DFT results

At the rigid-ion Morse (force field) level, MgO (space group Fm-3m) shows a Voigt–Reuss–Hill shear modulus of 101.0 GPa, a VRH-averaged elastic modulus E of 252.6 GPa, an elastic stiffness coefficient c11 of 295.4 GPa, an elastic stiffness coefficient c12 of 105.2 GPa, an elastic stiffness coefficient c44 of 105.1 GPa and a Poisson's ratio (Voigt–Reuss–Hill average) of 0.250. Measurements on it find a shear modulus of 128 GPa (cubic, polycrystal, 293 K), a Young's modulus of 320 GPa (cubic), a C11 of 299 GPa (rock salt, single crystal, 300 K, rectangular parallelepiped resonance), a C12 of 95.36 GPa, a C44 of 156.13 GPa (single crystal, 298 K) and a Poisson's ratio of 0.18 (rock salt, 293 K).

According to PET-OMat-S (machine-learned potential), beta-germanium nitride has a volume per atom of 12.7 Å3/atom.

According to HSE06@PBE, ordered RbO3I0.5Br0.5 (space group R3m, #160) (+1.5% equibiaxial strain in (10-10), other strain components zero) has a calculated band gap E_g of 4.73 eV.

According to HSE06@PBE, Li4H3O3Br (space group P21/m, #11) has a calculated E_g (direct) of 6.151 eV.

According to GW (G₀W₀@LDA), Al3P2As (space group P3m1) (-2.4% biaxial strain in the (0001) plane, other dimensions held) has a calculated E_g (direct) of 2.987 eV.

At the PBEsol level, HgZnS2 (space group P3m1) (on the lattice of HgZnSe2) (remark: doubtful: the gap is so narrow that the bands may be crossed or inverted) shows a calculated E_g (direct) of 0.091 eV.

At the PET-OMat-S (machine-learned potential) level, ordered GaP0.25As0.75 (space group Amm2, #38) shows a volume per atom of 23.1 Å3/atom.

At the WC level, TiNi2AuZn2 (space group P4mm) (-0.8% biaxial strain in the (100) plane) shows an average DOS within approximately ±0.2 eV of the Fermi level of 0.736 states/eV per atom.